{"formula": "La2MgN4Si", "sg": "#11", "xc": "HSE06", "computed minimum direct energy gap [eV]": 1.87, "computed band-gap energy (incl. SOC) [eV]": 1.83}
{"formula": "wurtzite AsGa", "sg": "#186", "xc": "SCAN", "total magnetic moment per atom [μ_B/atom]": 0.00}
{"formula": "orthorhombic NiGe", "sg": "Pnma", "case": "(210) surface, no spin", "xc": "r2SCAN", "surface energy γ [J/m2]": 1.44}
{"formula": "GeLi2S4Zn", "sg": "#7", "case": "Ga at the Ge position", "xc": "r2SCAN, against HSE06's band edges", "donor level below the CBM [eV]": 3.12, "dopant acceptor level above the VBM [eV]": 0.86, "depth of the deepest CTL from the closest band edge [eV]": 0.86}
{"formula": "Ba2NiTiO6", "sg": "R3m", "xc": "HSE06", "computed minimum direct energy gap [eV]": 2.84}
{"formula": "N3Sr5 (100)", "sg": "#12", "xc": "r2SCAN", "remark": "on (100), C next to Sr, H to N and Sr", "r2SCAN activation energy for CH4 dissociation from the gas phase [eV]": 0.37, "ETS(CH4 dissociation, r²SCAN) [eV]": 0.37}
{"formula": "Bi3In4Ni6Sn", "sg": "#160", "xc": "r2SCAN", "cell volume per atom [Å3/atom]": 20.8}
{"formula": "Cl4GeH12S12Zn7", "sg": "#5", "xc": "r2SCAN", "ΔEf [eV per atom]": -0.58}
{"formula": "GdPd6Sn (100)", "sg": "#225", "xc": "r2SCAN", "surface energy γ [J/m2]": 1.56}
{"formula": "Li6O2Te", "sg": "Fd-3m", "xc": "r2SCAN", "shear modulus μ [GPa]": 34, "E [GPa]": 82}
{"formula": "Ba2IrO4", "sg": "#139", "xc": "r2SCAN", "crystal density [g/cc]": 8.20, "energy above the convex hull of competing phases [meV/atom]": 14, "crystal binding energy relative to isolated atoms [eV per atom]": 5.35, "DOS at EF [per eV per atom]": 0.38}
{"formula": "Ca2Sn3SrTe6 (01-13)", "sg": "#164", "xc": "r2SCAN+rVV10", "surface energy γ [J/m2]": 0.41}
{"formula": "Al3CaO16RbSi5", "sg": "#2", "xc": "r2SCAN+rVV10", "ΔEf [eV per atom]": -3.16}
{"formula": "Co2V2O7", "sg": "P21/c", "xc": "r2SCAN+U", "cell volume per atom [Å3/atom]": 11.7, "expt.": "volume 11.71 Å³/atom (diffraction)"}
{"formula": "B2Tc3Th (21-31)", "sg": "#191", "xc": "r2SCAN", "surface energy γ [J/m2]": 2.14}
{"formula": "PrAsS", "sg": "Pnma", "xc": "r2SCAN+rVV10", "cell volume per atom [Å3/atom]": 23.1}
{"formula": "Ac3O4 (0001)", "sg": "#164", "xc": "r2SCAN", "work function φ [eV]": 3.31}
{"formula": "Ni2Pt3Sc2Ta2", "sg": "#139", "xc": "r2SCAN", "ΔEf [eV per atom]": -0.77}
{"formula": "FLuO", "sg": "#166", "xc": "r2SCAN", "total magnetic moment per atom [μ_B/atom]": 0.00}
{"formula": "Be3Si3B2As8", "sg": "P-4", "case": "interstitial H", "xc": "the study of a defect (r2SCAN+rVV10, against HSE06's band edges)", "defect formation energy (DFE) with EF at the center of the band gap, under defect-favoring growth conditions [eV]": 1.74}
{"formula": "Rh2O3(II)-type Cr2O3", "xc": "r2SCAN", "bulk modulus B0 [GPa]": 238, "expt.": "Cr2O3 (eskolaite, R-3c): bulk modulus 238 GPa (isothermal)"}
{"formula": "KNi4O8", "sg": "#166", "xc": "r2SCAN", "ΔEf [eV per atom]": -1.13}
{"formula": "Ca3Pt2 (301)", "sg": "#127", "xc": "r2SCAN", "surface energy γ [J/m2]": 0.86}
{"formula": "Cs2LaNO11Th5", "sg": "#6", "xc": "HSE06", "cell volume per atom [Å3/atom]": 17.4}
{"formula": "CdGa16Y7 (10-11)", "sg": "#191", "xc": "r2SCAN", "surface energy γ [J/m2]": 1.01}
{"formula": "Na6CrO4(O2)2", "sg": "P21/m", "xc": "r2SCAN", "crystal density [g/cc]": 2.54, "energy above the convex hull of competing phases [meV/atom]": 47, "crystal binding energy relative to isolated atoms [eV per atom]": 3.73}
{"formula": "CScTa (100)", "sg": "#216", "xc": "r2SCAN", "surface energy γ [J/m2]": 1.81}
{"formula": "Ca7F48LiMg16", "sg": "#1", "xc": "r2SCAN0", "computed bandgap [eV]": 4.68}
{"formula": "AlCo4Ge3", "sg": "#146", "xc": "r2SCAN", "site magnetic moment (max.) [μ_B]": 0.88, "μ0M [T]": 0.36, "absolute DOS spin polarization at EF [%]": 98, "lowest energy among non-FM spin configurations, referenced to FM [meV per magnetic atom]": 9}
{"formula": "F7KMgZr", "sg": "#14", "xc": "r2SCAN", "ΔEf [eV per atom]": -3.85}
{"formula": "Y2CoCuSn2", "sg": "P21/m", "xc": "r2SCAN", "bulk modulus B0 [GPa]": 81}
{"formula": "BiMnSbSe2S2", "sg": "P21", "xc": "r2SCAN+rVV10", "computed minimum direct energy gap [eV]": 1.16}